Simulation summary

AM05 predicts that Nb$_{2}$W$_{3}$ (Fmmm, orthorhombic) ((001) biaxial strain, ε = +3%) has a density of states within about 0.2 eV of the Fermi level of 0.548 states/eV per atom, an energy relative to the unstrained cell of 33.06 meV/atom and a mean in-plane stress, positive in tension of 10.38 GPa.
PBE+D3(BJ) predicts that AlSb has a volume of 29.3 Å³/atom. Measurements on it find a volume of 28.86 Å³/atom (diffraction).
vdW-DF2 gives SbGaP2 (P3m1) (at 6 GPa) a density of states within about 0.2 eV of the Fermi level of 0.157 states/eV per atom and a mean Fermi velocity of 5.276 10⁵ m/s.
GGA-PBEsol predicts that Li4AuCuSb2 (R3m) (+1% biaxial strain in the (0001) plane) has a volume of 16.5 Å³/atom.